DFT results

Q: What does PBE+D3 give for tetragonal GeSiO4 (100) [P-42_1m, No. 113] (8.6 Å film)?
A: The ionization potential (IP) is 8.4 eV.

Task: estimate the DFT-PBE result for ilmenite-type lithium metaniobate (11-20) [R-3, No. 148] (5.2 Å film).
Answer: ionization potential (IP) 7.1 eV

Q: What does DFT-r2SCAN give for an atomically thin sheet of tungstenite (tungsten(IV) sulfide) [P6_3/mmc, No. 194] (1 layer)?
A: The ionization potential (IP) is 5.9 eV.
As measured, WS2 (R3m) has an ionisation energy of 5.74 eV (film, 1 layer).

Task: estimate the DFT-r2SCAN result for monoclinic elemental silicon (001) [C2/m, No. 12] (11.1 Å film, hydrogen-capped).
Answer: ionization potential (IP) 5.2 eV

Task: estimate the rev-vdW-DF2 result for a sheet of MoSeTe [P63mc] (1 layer) (remark: doubtful).
Answer: ionization potential (IP) 5.7 eV

Task: estimate the DFT-PBE result for tetragonal caesium lead bromide (100) [I4/mcm, No. 140] (8.3 Å film).
Answer: ionization potential (IP) 6.1 eV
When CsPbBr3 (orthorhombic perovskite, Pnma) is measured, the ionisation energy is 5.61 eV (film, UPS).

Task: estimate the DFT (LDA) result for an atomically thin sheet of monoclinic diarsenic tritelluride [C2/m, No. 12] (2 layers).
Answer: ionization potential (IP) 5.0 eV

Q: What does PBE+D3 give for cubic cadmium monoxide (110) [F-43m, No. 216] (5.4 Å film)?
A: The ionization potential (IP) is 5.5 eV.

Task: estimate the PBE+D3(BJ) result for orthorhombic InAlN2 (100) [Pna2_1, No. 33] (8.6 Å film).
Answer: ionization potential (IP) 5.2 eV

Q: What does DFT-PBE give for a thin (11-20)-oriented layer of AlBN2 (about 7 Å thick, with P for the outermost N)?
A: The ionization potential (IP) is 5.3 eV.

Task: estimate the DFT-r2SCAN result for β-gallium mononitride (110) (11.3 Å film).
Answer: ionization potential (IP) 6.0 eV
In experiments on GaN (P63mc), the ionisation energy is 7.5 eV (p-type; sum of electron affinity and band gap).

Q: What does MS2 give for trigonal GaInAsSb (11-20) [P3m1, No. 156] (6.6 Å film)?
A: The ionization potential (IP) is 5.2 eV.

Task: estimate the DFT (LDA) result for the (0001) surface of ilmenite-type MgSnO3 [R-3] (9.4 Å film).
Answer: ionization potential (IP) 6.2 eV

Task: estimate the DFT-PBEsol result for rhombohedral SrPbTe2 (11-20) [R-3m, No. 166] (4.7 Å film).
Answer: ionization potential (IP) 4.9 eV

Task: estimate the RPBE result for rhombohedral InBP2 (11-20) [R3m, No. 160] (3.7 Å film).
Answer: ionization potential (IP) 5.3 eV

Task: estimate the DFT-PBE result for the (100) surface of Ga5P4As [Imm2] (3.9 Å film).
Answer: ionization potential (IP) 5.5 eV